First-principles data

According to LDA, Pb4GeSe5 in I4 has a theoretical smallest direct gap of 0.599 eV. In experiments on Pb4GeSe5 (alloy, Fm-3m), the band gap is 0.35 eV (300 K). According to HSE, Fe5CoPt4 in Pmmm has a density of states within about 0.2 eV of the Fermi level of 0.349 states/eV per atom, a spin polarisation near the Fermi level of -46.87 % and a largest spin moment on one atom of 3.478 μB. According to HSE, the Mn(Fe) defect (10-fold site) in Fe₆B₂Si in Immm (1 of 24 replaced) (remark: doubtful: it includes the strain energy of another functional's geometry) has a substitution energy of 0.40 eV. At the PBEsol+DMFT level, the (100) facet of Fe₃S in I4̄ (8.9 Å thin film) shows a largest lasting moment of a d shell in the paramagnet of 2.358 μB and a largest instantaneous moment of a d shell of 2.625 μB. At the HSE level, Mg₂TeO₅ in C2/c shows a lattice constant a of 10.37 Å, a lattice constant b of 5.150 Å and a lattice constant c of 7.162 Å. At the MACE-MPA-0 (machine-learned potential) level, the neutral Co(Cu) defect in CuNi₂Co in P4/mmm (32-atom supercell, elemental reference states) shows a formation energy of 0.33 eV. According to GGA-PBEsol, the neutral V(N) defect (next to 4 Hf and 2 Sc) in Hf₃ScN₂ in P3̄m1 (36-atom supercell) has a density of states within about 0.4 eV of the Fermi level of 0.705 states/eV per atom. According to r²SCAN, BiIn₂Sb₃ in P6̄m2 has a density of states within about 0.4 eV of the Fermi level of 0.504 states/eV per atom. At the r²SCAN+rVV10+SOC level, the (101̄0) facet of GaPdLa in P6̄2m (18.6 Å thin film) (remark: doubtful: it includes the strain energy of another functional's geometry) shows a surface energy of 1.33 J/m2. At the HSE level, the (001) facet of CuBa₂P₂O₈ in C2/m (19.8 Å thin film) (remark: not the ground state) shows an electron affinity of 3.08 eV. According to r²SCAN+SOC, YScPd4Sn2 in R-3m (remark: doubtful: it includes the strain energy of another functional's geometry) has a formation energy of -0.90 eV/atom. According to r²SCAN, the neutral V(Sr) defect in Cu₂NiSr in R3m (32-atom supercell) has a largest shift of a host atom of 0.374 Å.